DFT results

| crystal | space group | case | theory | remark | result | expt. |
|---|---|---|---|---|---|---|
| Te2O5 | P21 | calculated at 300 K | r2SCAN | - | κ_lat 6.4 W m⁻¹ K⁻¹; lattice contribution to thermal conductivity in the isotopically pure limit 6.5 W m⁻¹ K⁻¹; κ_lat (grain size 100 nm) 4.0 W m⁻¹ K⁻¹; phononic thermal diffusivity 3.0 mm²/s; isochoric volumetric heat capacity 2.15 MJ/(m³ K); heat-capacity-weighted anharmonic linewidth (% of frequency) 1.6 | - |
| MgGeP2 | P-4m2 | calculated at 600 K | r2SCAN | - | phonon thermal conductivity along the a axis 16 W m⁻¹ K⁻¹; κph ∥ b 16 W m⁻¹ K⁻¹; κ_lat (c axis) 10 W m⁻¹ K⁻¹ | - |
| Ba2MnO3F | P4/nmm | calculated at 300 K | r2SCAN+U | - | phonon thermal conductivity along the a axis 4.0 W m⁻¹ K⁻¹; κph ∥ b 4.0 W m⁻¹ K⁻¹; κ_lat (c axis) 1.9 W m⁻¹ K⁻¹ | - |
| ZnBe3O4 | I-42m | at 300 K | r2SCAN | - | κ_lat 40 W m⁻¹ K⁻¹; lattice contribution to thermal conductivity in the isotopically pure limit 42 W m⁻¹ K⁻¹; κ_lat (grain size 100 nm) 19 W m⁻¹ K⁻¹; phononic thermal diffusivity 13 mm²/s; isochoric volumetric heat capacity 3.12 MJ/(m³ K); heat-capacity-weighted anharmonic linewidth (% of frequency) 0.55 | - |
| scheelite SrWO4 | I41/a | at 300 K | r2SCAN | - | phonon thermal conductivity along the a axis 3.2 W m⁻¹ K⁻¹; κph ∥ b 3.2 W m⁻¹ K⁻¹; κ_lat (c axis) 3.0 W m⁻¹ K⁻¹ | thermal conductivity 3.133 W/(m K) (in the basal plane, 303.15 K, laser flash diffusivity with DSC specific heat), thermal conductivity 2.948 W/(m K) (along c, 303.15 K, laser flash diffusivity with DSC specific heat) |
| Sm4Ge3S12 | R3c | calculated at 300 K | r2SCAN | - | phonon thermal conductivity along the a axis 0.41 W m⁻¹ K⁻¹; κph ∥ b 0.41 W m⁻¹ K⁻¹; κ_lat (c axis) 0.78 W m⁻¹ K⁻¹ | - |
| η-Mn3N2 | - | calculated at 600 K | r2SCAN | metallic, and in good metals electrons carry most of the heat; by PBEsol, their part is 12 W/(m K) at 300 K; the lattice part leaves out scattering by electrons, so may be too high | phonon thermal conductivity along the a axis 9.2 W m⁻¹ K⁻¹; κph ∥ b 9.2 W m⁻¹ K⁻¹; κ_lat (c axis) 8.1 W m⁻¹ K⁻¹ | - |
| MgFeTi4O10 | Amm2 | calculated at 600 K | r2SCAN+U | - | κ_lat 4.1 W m⁻¹ K⁻¹; lattice contribution to thermal conductivity in the isotopically pure limit 4.1 W m⁻¹ K⁻¹; κ_lat (grain size 100 nm) 3.3 W m⁻¹ K⁻¹; phononic thermal diffusivity 1.2 mm²/s; isochoric volumetric heat capacity 3.31 MJ/(m³ K); heat-capacity-weighted anharmonic linewidth (% of frequency) 6.9 | - |
| SrAg2O4 | I41/a | at 300 K | r2SCAN | - | κ_lat 14 W m⁻¹ K⁻¹; lattice contribution to thermal conductivity in the isotopically pure limit 14 W m⁻¹ K⁻¹; κ_lat (grain size 100 nm) 7.7 W m⁻¹ K⁻¹; phononic thermal diffusivity 5.8 mm²/s; isochoric volumetric heat capacity 2.41 MJ/(m³ K); heat-capacity-weighted anharmonic linewidth (% of frequency) 1.2 | - |
| Sr2CoScPO3 | P4/nmm | at 300 K | r2SCAN | metallic, and in good metals electrons carry most of the heat; the lattice part leaves out scattering by electrons, so may be too high | κ_lat 2.5 W m⁻¹ K⁻¹; lattice contribution to thermal conductivity in the isotopically pure limit 2.5 W m⁻¹ K⁻¹; κ_lat (grain size 100 nm) 2.2 W m⁻¹ K⁻¹; phononic thermal diffusivity 1.1 mm²/s; isochoric volumetric heat capacity 2.28 MJ/(m³ K); heat-capacity-weighted anharmonic linewidth (% of frequency) 6.9 | - |
| RbGdSe2 | R-3m | calculated at 600 K | r2SCAN+rVV10 | - | phonon thermal conductivity along the a axis 1.9 W m⁻¹ K⁻¹; κph ∥ b 1.9 W m⁻¹ K⁻¹; κ_lat (c axis) 1.1 W m⁻¹ K⁻¹ | - |
| InAl4Sb5 | Imm2 | calculated at 300 K | r2SCAN+rVV10 | - | phonon thermal conductivity along the a axis 24 W m⁻¹ K⁻¹; κph ∥ b 16 W m⁻¹ K⁻¹; κ_lat (c axis) 18 W m⁻¹ K⁻¹ | - |
| BaSr2GaO4F | I4/mcm | calculated at 300 K | r2SCAN | - | phonon thermal conductivity along the a axis 2.7 W m⁻¹ K⁻¹; κph ∥ b 2.7 W m⁻¹ K⁻¹; κ_lat (c axis) 3.0 W m⁻¹ K⁻¹ | - |
| MgSn2Se4 | C2/m | at 300 K | r2SCAN+rVV10 | - | phonon thermal conductivity along the a axis 0.85 W m⁻¹ K⁻¹; κph ∥ b 1.2 W m⁻¹ K⁻¹; κ_lat (c axis) 0.96 W m⁻¹ K⁻¹ | - |
| YAsS4 | P-1 | calculated at 600 K | r2SCAN+rVV10 | - | phonon thermal conductivity along the a axis 1.8 W m⁻¹ K⁻¹; κph ∥ b 1.3 W m⁻¹ K⁻¹; κ_lat (c axis) 0.52 W m⁻¹ K⁻¹ | - |
| Sc2Se3 | C2/c | calculated at 600 K | r2SCAN | - | phonon thermal conductivity along the a axis 1.8 W m⁻¹ K⁻¹; κph ∥ b 1.9 W m⁻¹ K⁻¹; κ_lat (c axis) 2.2 W m⁻¹ K⁻¹ | - |